Computed values

formula; symmetry; system; theory; remark; calculated lowest direct band-gap energy E_dir [eV]; experimental value
GeSiO4(110) surface; C222_1, #20; 15.0 Å slab; DFT (PBEsol); -; 4.258; -
Ga2TeSe; R3m, #160; two-dimensional (2D) nanosheet, 3 monolayers; HSE06@PBE; -; 1.188; GaTe0.5Se0.5 (alloy, monoclinic, C2/m): band gap = 1.8 eV (nanostructure, photoluminescence)
SnGeSeTe; Pm; sheet, 1 layer; PBE0@PBE; -; 1.770; -
RbTlSnF6; P3m1; (11-20) surface, 9.3 Å film; hybrid DFT (HSE06); -; 6.215; -
GaN (gallium(III) nitride); -; (110) thin film, roughly 11 Å in thickness, outermost Ga sites occupied by B; DFT (PBEsol); -; 1.585; -
WO2 (tungsten(IV) oxide); R3m, #160; -; DFT (PBE); -; 1.542; -
NaLiAl2Se4(110) surface; C222_1, #20; 13.2 Å slab; HSE06@PBE; -; 3.442; -
InGaAlAs3; P3m1, #156; -; HSE06@PBE; -; 0.885; -
zinc-blende cadmium(II) sulfide(110) surface; F-43m, #216; 10.4 Å slab; PBE+D3; -; 1.592; bulk CdS (zincblende, F-43m): band gap = 2.4 eV (300 K, direct)
HfZrTi2O8(100) surface; I-4m2, #119; 10.2 Å slab; hybrid DFT (HSE06); -; 4.614; -
MgZnSSe; P3m1; (11-20) surface, 10.1 Å film; PBE+U; -; 2.566; -
Cd5SSe2Te2(11-20) surface; R3m, #160; 4.5 Å slab; DFT (PBE); -; 1.909; -
TiSSe; P-3m1, #164; two-dimensional (2D) nanosheet, layer number N = 1; DFT-LDA; -; 0.759; -
rock-salt indium(III) nitride; Fm-3m, #225; -; DFT (PBE); doubtful: the gap is so narrow that the bands may be crossed or inverted; 0.928; InN (P63mc): band gap = 0.7 eV (approximate)
HfZrSe4; C2/m, #12; -; hybrid DFT (HSE06); doubtful: the step to a band edge, which was taken from another method's bands, may not hold here; 0.774; -
alpha-tin(II) sulfide; -; two-dimensional (2D) nanosheet, 2 monolayers; DFT (r2SCAN); doubtful; 1.604; bulk SnS (orthorhombic alpha, Pnma): smallest direct gap = 1.5 eV
PtPdSe2S2; Pc; sheet, 2 layers; HSE06@PBE; -; 2.013; -
InAs (indium(III) arsenide); -; (110)-oriented surface, 8.8 Å slab; DFT (PBE); -; 0.779; bulk InAs (F-43m): band gap = 0.35 eV (298 K)
3R-MoS2; R3m; -; DFT-LDA; -; 1.698; -
LiScO2 (lithium scandium oxide); P4_12_12, #92; (001)-oriented surface, 4.9 Å slab; hybrid DFT (HSE06); -; 4.297; -
CdHgTe2(11-20) surface; P3m1, #156; 9.2 Å slab; DFT (PBEsol); -; 1.143; -
2H-tungsten telluride; -; -; DFT (PBE); -; 1.012; -
InS; P-6m2; sheet, 3 layers; HSEsol; -; 1.943; bulk InS (β, orthorhombic): smallest direct gap = 2.58 eV
zinc-blende hafnium monocarbide(110) surface; -; 7.1 Å slab; HSE06@PBE; -; 1.052; -
SnBiSbTe4; R3m, #160; -; DFT (PBEsol); -; 0.190; -
AgGaBr4; C2/m, #12; -; HSE06@PBE; -; 2.407; -
SnPtS4; C2/m, #12; two-dimensional (2D) nanosheet, layer number N = 1; r²SCAN+D3(BJ); -; 1.991; -
MgO (magnesia); -; (001)-oriented surface, 8.4 Å slab; PBE0@PBE; -; 5.861; bulk MgO (rocksalt, Fm-3m): band gap = 7.5 eV (direct)
InGaSTe(100) surface; Pmn2_1, #31; 8.2 Å slab; PBE0@PBE; -; 1.767; -
HfTiO4 (hafnium titanate); C2/m, #12; (001)-oriented surface, 13.0 Å slab; DFT (PBE); -; 3.089; -
TiSnO4; Cmmm, #65; -; DFT (PBEsol); -; 1.452; -
InAlO3(100) surface; C2/m, #12; 18.9 Å slab; PBE+D3(BJ); -; 2.591; -